Ba2F6Mg (No. 164)
functional: DFT (PBE)
formation enthalpy: -3.60 eV atom⁻¹

GeHfSiZr (No. 6), lattice fixed to that of ZrTiSiGe
functional: DFT (PBEsol)
DOS near E_F (about ±0.2 eV): 0.212 states/eV per atom

Ba2LaNbO6 (No. 12), -2.4% (010) biaxial strain, out-of-plane dimension fixed
functional: HSE03
theoretical band gap E_g: 4.38 eV

MoSi4W (No. 65), (100)-plane biaxial strain: -3%
functional: PET-OMAD-S (machine-learned potential)
mean atomic volume: 12.7 Å³ per atom

TiMn2 (P63/mmc)
functional: DFT (PBE)
DOS near E_F (about ±0.4 eV): 1.318 states/eV per atom

CdMnTe2 (No. 47), [010]–[100] shear strain: +1.2%
functional: DFT (PBEsol)
remark: doubtful
DOS near E_F (about ±0.4 eV): 0.235 states/eV per atom

TiSiO4 (P-3m1), at 6 GPa
functional: PET-OMat-S (machine-learned potential)
mean atomic volume: 19.6 Å³ per atom

AuPd (No. 74)
functional: LAK
remark: doubtful: it includes the strain energy of another functional's geometry
E − E(R-3m ordering): -9.802 meV atom⁻¹

AlB3N4 (Pmm2)
functional: PBE0@PBE
theoretical lowest direct band-gap energy E_dir: 5.413 eV

NaCl-type InTe, (001)-plane biaxial strain: -3.6%
functional: r2SCAN meta-GGA
mean atomic volume: 29.1 Å³ per atom
experiment: unstrained InTe (Fm-3m): volume 29.22 Å³/atom (diffraction)

PPbSbZn2 (No. 99), pressurized to 3 GPa
functional: r2SCAN meta-GGA
theoretical band gap E_g: 0.00 eV

HfO9Sn2Sr3 (No. 123)
functional: r2SCAN meta-GGA
formation enthalpy: -2.90 eV atom⁻¹

BaCaO6Sn2 (No. 44)
functional: MACE-MPA-0 (machine-learned potential)
lowest zone-center optical phonon frequency (negative if imaginary): -87.02 cm⁻¹

SeZn (No. 181)
functional: HSEsol
theoretical band gap E_g: 1.67 eV
experiment: SeZn (zincblende, F-43m): band gap 2.67 eV

HfSe2, freestanding sheet
functional: r2SCAN meta-GGA
conduction band minimum below the vacuum level: 4.91 eV

MgO (No. 136)
functional: DFT (PBEsol)
bulk modulus: 111 GPa
experiment: MgO (Fm-3m): bulk modulus 159.9 GPa